Simulation summary

CdIr₂Y₂ (Immm), (112) facet; r2SCAN meta-GGA; work function Φ: 3.6 eV
ThCr2Si2-type Co₂SrSi₂; GGA-PBEsol; formation energy: -0.6 eV/atom
Ir₂SrGe₂ (I4/mmm); r2SCAN+rVV10; density: 10.93 g/cc; E_compound − E_competing phases: -101 meV/atom; E_coh per atom: 5.77 eV/atom; density of states at the Fermi level: 0.24 per eV per atom
wolframite-type scandium tantalate; G₀W₀@r2SCAN; smallest direct energy gap from single-shot GW with r²SCAN orbitals and eigenvalues: 6.32 eV; difference between the direct and fundamental band gaps (G0W0 from r2SCAN): 0.00 eV
AuBa₂O₂I (R3̄m); r2SCAN+rVV10; formation energy: -2.1 eV/atom
zincblende indium phosphide (F4̄3m), (110) facet; r2SCAN+rVV10; E_vac − E_VBM: 5.4 eV; vs observed: ionisation energy = 5.85 eV ((110) face, photoemission)
Ba2CuO2I (R-3m), (10-14) surface; r2SCAN+rVV10; E_vac − E_VBM: 3.9 eV
AlAuSc (P6̄2c), (112̄3) facet; r2SCAN meta-GGA; γ_surf: 1.6 J m⁻²
W₂B (ditungsten boride) (I4/mcm), (001) facet; r2SCAN+rVV10; γ_surf: 3.6 J m⁻²
beta-gallium(III) oxide; r2SCAN meta-GGA; shear modulus of elasticity: 80 GPa; modulus of elasticity in tension: 208 GPa; vs observed: shear modulus = 88 GPa (β, Voigt average from measured single-crystal stiffnesses), Young's modulus = 261 GPa (β, single crystal, thin suspended crystal, nanomechanical resonator)
AuSc₂ (Pnma), (013) facet; r2SCAN meta-GGA; γ_surf: 1.6 J m⁻²
Ga₁₆PN₁₅ (P3m1); r2SCANh; magnetization M: 0.0 μ_B/atom